First-principles data

Compound  Symmetry  measured  Method  Result
NiCo3O8  R-3m  -  DFT-HSE06  maximum absolute site-projected moment within Co spheres 1.04 μ_B
Cr(NH3)2HP2O7·3H2O  P-1, #2  -  DFT-HSE06  maximum absolute site-projected moment within Cr spheres 2.46 μ_B
Y2Co2Ge2C  C2/m, #12  -  DFT-HSE06  maximum absolute site-projected moment within Co spheres 1.41 μ_B
K6HfF12  R-3, #148  -  DFT-HSE06  maximum absolute site-projected moment within F spheres 0.34 μ_B
MnSn2Br6  C2/m, #12  -  DFT-HSE06  maximum absolute site-projected moment within Mn spheres 4.54 μ_B
copper tungstate  P21/c, #14  CuWO4 (triclinic cuproscheelite, P-1): ordered moment = 0.67 μB (for Cu)  DFT-HSE06  maximum absolute site-projected moment within Cu spheres 0.76 μ_B
RbTi5Se8  C2/m, #12  -  DFT-HSE06  maximum absolute site-projected moment within Ti spheres 0.81 μ_B
LaPtAlO6  P312, #149  -  DFT-HSE06  maximum absolute site-projected moment within Pt spheres 0.59 μ_B; maximum absolute site-projected moment within O spheres 0.18 μ_B
ThU4O10  C2, #5  -  DFT-HSE06  maximum absolute site-projected moment within U spheres 1.71 μ_B
cobalt orthosilicate  Fd-3m, #227  Co2SiO4 (olivine, Pnma): ordered moment = 3.37 μB (single crystal, for Co, 2.5 K, Co2 site (x,1/4,z), total moment, single-crystal neutron diffraction)  DFT-HSE06  maximum absolute site-projected moment within Co spheres 2.64 μ_B; maximum absolute site-projected moment within O spheres 0.11 μ_B
C26H26Br2CuN6O2S2  P-1, #2  -  DFT-HSE06  maximum absolute site-projected moment within Cu spheres 0.75 μ_B
CaNiPt3O8  R-3m, #166  -  DFT-HSE06  maximum absolute site-projected moment within Ni spheres 1.74 μ_B